Ga8Ni3CoSr4 (space group Cm) by r2SCAN+rVV10 -> volume 19.7 Å³ per atom
Ni2CaSb2O4Se2 (space group I4/mmm), +2.4% uniaxial strain parallel to [110] by rev-vdW-DF2 -> volume 16.6 Å³ per atom
Al2FeLa3O9 (space group Cmmm), +0.8% uniaxial strain parallel to [010] by DFT-PBEsol (remark: doubtful) -> volume 10.8 Å³ per atom
Rb2NbBr2I4 (space group C2/m), +1.5% uniaxial strain along [100] by vdW-DF-cx -> volume 37.0 Å³ per atom
Mg2Al2Se5 (space group P-3m1) by SCAN+rVV10 -> volume 23.2 Å³ per atom
RuGe (space group C2/m), -2% uniaxial strain parallel to [001] by PET-OMAD-S (machine-learned potential) -> volume 14.9 Å³ per atom
Ga3Cu3Se4Te2 (space group Cm) by r2SCAN+D3(BJ) -> volume 24.5 Å³ per atom
CrCa2O4 (space group I4/mmm) by optPBE-vdW -> volume 11.9 Å³ per atom
Al2Cr3B2 (space group Cmmm) by DFT-r2SCAN (remark: not the ground state) -> volume 10.6 Å³ per atom
Mg2SnPbSe4 (space group R3m) by PET-OMat-S (machine-learned potential) -> volume 24.9 Å³ per atom
Mo2InCsO8 (space group P-3m1) by PET-MAD-S 1.6 (machine-learned potential) -> volume 20.1 Å³ per atom
Ba3SiO (space group Pm-3m) by DFT-r2SCAN -> volume 30.8 Å³ per atom
permingeatite (Cu3SbSe4) by OFR2 -> volume 22.3 Å³ per atom [expt.: volume = 22.59 Å³/atom (diffraction)]
rock-salt ScSb (space group Fm-3m) by r2SCAN-L -> volume 25.3 Å³ per atom [expt.: volume = 24.87 Å³/atom (diffraction)]
Tl2Te5 (space group C2/c) by rVV10 -> volume 36.7 Å³ per atom
MgTi2N (space group C2/m) by DFT-r2SCAN -> volume 14.6 Å³ per atom